DFT results

corundum-type Ga2O3(0001) surface, 4.5-Å-thick slab by HSE06@PBE -> electron affinity 3.34 eV [experiment: Ga2O3 (β): electron affinity 4 eV (bulk)]
BaCaHfZrO6 (I-4) by r2SCAN meta-GGA (remark: doubtful) -> hole mass (harmonic mean over directions) 1.370 m_e
Y2O3 (R-3c), (0001) surface, 10.1 Å film by HSE06@PBE -> ionization potential 4.77 eV
Ni4FeRu3 (R-3m) by PW91 -> density of states within about 0.4 eV of the Fermi level 1.413 states/eV per atom, spin polarisation near the Fermi level -13.82 %, largest spin moment on one atom 2.740 μB
ordered Hf0.5Zr0.5S2 (P2/m), 2D sheet, N = 2 layers by HSE06@PBE -> calculated smallest direct gap 2.008 eV
CuO, (101) surface slab, ca. 8 Å thick, outermost oxygen exchanged for sulfur by AM05 -> work function 5.32 eV
K3Ca2SbO6 (Fddd), neutral Sb-on-Ca antisite defect, 24-atom supercell, elemental reference states by DFT (PBEsol) -> formation energy 5.52 eV
hcp Zn (P63/mmc), Ga substituting for Zn, 1 in 36 by DFT (PBEsol) (remark: doubtful) -> substitution energy 0.33 eV
fcc Co(1 1 1) surface, 14.2-Å-thick slab by DFT (PBE) -> surface energy 2.13 J/m2 [experiment: Co (Fm-3m): mean surface energy 2.282 J/m² (high temperature, near melting point)]
tolbachite (CuCl2) (C2/m), 2D sheet, 1-layer-thick film by PBE0 -> calculated band gap 3.28 eV
Cr3TaCN3 (P3m1), Si dopant on a C site, substituted fraction x = 1/4 by r2SCAN meta-GGA -> substitution energy 2.86 eV
AuCuAl4(1 1 0) surface (Cmme), 4.4-Å-thick slab by r2SCAN meta-GGA (remark: doubtful) -> density of states at the Fermi level 0.703 states/eV per atom
TiMoN2, (10-10) surface slab, ca. 7 Å thick, outermost nitrogen exchanged for phosphorus by PW91 -> work function 4.99 eV
LaRu3Si2 (P6/mmm), Ba dopant on a La site, substituted fraction x = 1/9 by DFT-LDA -> density of states within about 0.4 eV of the Fermi level 0.582 states/eV per atom
α-GeSe (Pnma), Al substituting for Ge, 25% Al by rev-vdW-DF2 -> mean distance from the doped site to its 3 nearest neighbours 2.493 Å, change in volume per atom -0.253 %
Nb2W2Mo (C2/m), (100) surface, 19.4 Å film by DFT (PBEsol) -> work function 3.29 eV
ordered Hf0.75Zr0.25O2 (Pmm2), neutral O vacancy (site 3 of 6), 24-atom supercell, elemental reference states by DFT (PBE) (remark: doubtful: it includes the strain energy of another functional's geometry) -> formation energy 5.89 eV
Zn4Sn2SiGeN8 (P1) by DFT (PBEsol) -> electron effective mass 0.15 m_e
CdHgSeTe(11-20) surface (P3m1), 11.4-Å-thick slab by DFT (PBE) -> surface energy 0.12 J/m2
Mg2MnB6 (C2/m) by DFT (PBEsol) -> density of states within about 0.4 eV of the Fermi level 0.332 states/eV per atom, spin polarisation near the Fermi level 3.53 %, largest spin moment on one atom 2.283 μB
PdTa2S4Se2 (Cm), Hf dopant on a Ta site (next to 3 S and 4 Se), with 25% hafnium by optB88-vdW (remark: doubtful) -> density of states within about 0.4 eV of the Fermi level 0.229 states/eV per atom
2H-SnS2 (P-3m1), sheet, 2 layers by LDA (VWN) -> calculated band gap 1.34 eV [experiment: SnS2 (P-3m1): band gap 2.27 eV (monolayer)]
Te4Se5 (P1) by PBE+D4 -> calculated widest gap near the Fermi level 0.240 eV, calculated gap between filled and empty levels 0.240 eV
Sb2OS2, sheet by HSE06+D3(BJ) -> electron affinity 3.18 eV
ordered LiMg0.75Hg0.25 (Im-3m) by DFT (PBEsol) (remark: doubtful: it includes the strain energy of another functional's geometry) -> energy of mixing from LiHg and LiMg in the Pm-3m structure -8.120 meV/atom
AgAuPdSn (Pmn21), (100) surface, 9.4 Å film by PET-OMat-S (machine-learned potential) -> surface energy 0.65 J/m2
ordered Zr0.5Ti0.5O2 (Pmc21) by DFT (PBEsol) -> shear modulus (Hill average) 22.61 GPa, Young's modulus (Hill average) 57.59 GPa [experiment: Zr0.5Ti0.5O2 (alloy, Pbcn): Young's modulus 161 GPa (impulse excitation on ceramics of several porosities)]
LiSr2Ge3 (Pnnm), (010) surface, 5.9 Å film by r2SCAN meta-GGA -> density of states within about 0.2 eV of the Fermi level 0.164 states/eV per atom
HgMg2Se3 (Imm2) by DFT (PBEsol) -> lattice constant a 4.271 Å, lattice constant b 12.72 Å, lattice constant c 5.972 Å, density 4.977 g/cm³, mean distance to the nearest neighbour 2.584 Å, mean distance from Mg to its 4 nearest neighbours 2.570 Å
ScTaNb2Re2 (Imm2), Zr dopant on a Nb site, with 25% zirconium by r2SCAN meta-GGA -> density of states within about 0.4 eV of the Fermi level 0.532 states/eV per atom
chalcopyrite-type CuPN2(1 1 0) surface, 6.2-Å-thick slab by PBE+D4 -> ionization potential 5.58 eV
Zr3SnO8 (R-3) by PET-OMAD-S (machine-learned potential) (remark: doubtful: the cell and its end members may not have kept one structure) -> energy of mixing from SnO2 and ZrO2 in the Pa-3 structure 87.81 meV/atom